Simulation summary

According to PW91, ordered Sn₀.₂Si₀.₈ (C2/m) (remark: doubtful) has a theoretical energy separation between the highest filled and lowest empty states of 0.212 eV.
At the r2SCAN+rVV10 level, a neutral Li interstitial in Nb2AsP (Cc) (32-atom cell) shows a theoretical energy separation between the highest filled and lowest empty states of 0.000 eV.
At the PBEsol level, a neutral In-on-Ga antisite (In_Ga) (site 2 of 4) in InGa₂Sb₃ (P1) (24 atoms/cell) shows a theoretical energy separation between the highest filled and lowest empty states of 0.000 eV.
At the PBE0@PBE level, a Hg atom occupying a K lattice site (Hg_K) in Rb₂KAlF₆ (Fm3̄m) (site fraction 1/4) shows a theoretical energy separation between the highest filled and lowest empty states of 2.218 eV, a cell spin magnetic moment of 1 Bohr magnetons and a largest local magnetic moment (spin contribution) of 0.416 Bohr magnetons.
According to LDA, a S atom occupying a Br lattice site (S_Br) in InBr (Cmcm) (S doping level: 25%) has a theoretical energy separation between the highest filled and lowest empty states of 0.000 eV and a theoretical largest Eg near the Fermi energy of 0.380 eV. In experiments on undoped InBr (Cmcm), the band gap is 2.13 eV (single crystal, 2 K, wavelength-modulated absorption).
At the PBEsol level, a neutral O vacancy in Na2NiO2 (P-3m1) (35-atom cell) (remark: doubtful: the moment doesn't fit the electron count, so bands are partly filled on this k-mesh) shows a theoretical energy separation between the highest filled and lowest empty states of 0.000 eV.
According to PBE+D3(BJ), a neutral Bi-on-Sb antisite in BiSbSeTe2 (R3m) (35-atom cell) has a theoretical energy separation between the highest filled and lowest empty states of 0.152 eV.
According to PBE+D3(BJ), ordered In₀.₅Ga₀.₅P₀.₅As₀.₅ (Pmm2) has a theoretical energy separation between the highest filled and lowest empty states of 0.104 eV.
At the PBE0@PBE level, a neutral vacant Pb site (Va_Pb) (site 1 of 4) in SnPb₄S₃Te₂ (Cm) (30 atoms/cell) shows a theoretical energy separation between the highest filled and lowest empty states of 0.926 eV.
At the PBE level, a neutral vacant As site (Va_As) (next to 3 Ga and 1 In) in ordered In₀.₂₅Ga₀.₅Al₀.₂₅As (Pm) (32 atoms/cell) shows a theoretical energy separation between the highest filled and lowest empty states of 0.000 eV.
According to PBE+D4, S substituting for P in Al2NP (P3m1) (1 in 9) has a theoretical energy separation between the highest filled and lowest empty states of 0.000 eV.
At the HSE06 level, a Co atom occupying a Ru lattice site (Co_Ru) (site 1 of 2) in beta-RuP₄ (site fraction 1/6) shows a theoretical energy separation between the highest filled and lowest empty states of 1.162 eV, a cell spin magnetic moment of 1 Bohr magnetons and a largest local magnetic moment (spin contribution) of 0.904 Bohr magnetons.
According to PBE+D3, a C atom occupying a N lattice site (C_N) in Ge₂SiN₄ (I4̄2d) (site fraction 1/16) has a theoretical energy separation between the highest filled and lowest empty states of 1.109 eV.
According to WC, As substituting for Ge (next to 4 Si) in Si3Ge2Sn (P3m1) (under +1% of biaxial strain in the (0001) plane (on the ordered crystal's own axes), 1 in 8) has a theoretical energy separation between the highest filled and lowest empty states of 0.000 eV.
According to PBE, Hg substituting for In (site 3 of 4) in In7AlN8 (P-42m) (7.14% Hg) has a theoretical energy separation between the highest filled and lowest empty states of 0.000 eV.
According to PBE+D3(BJ), tsumoite (BiTe) has a theoretical energy separation between the highest filled and lowest empty states of 0.050 eV.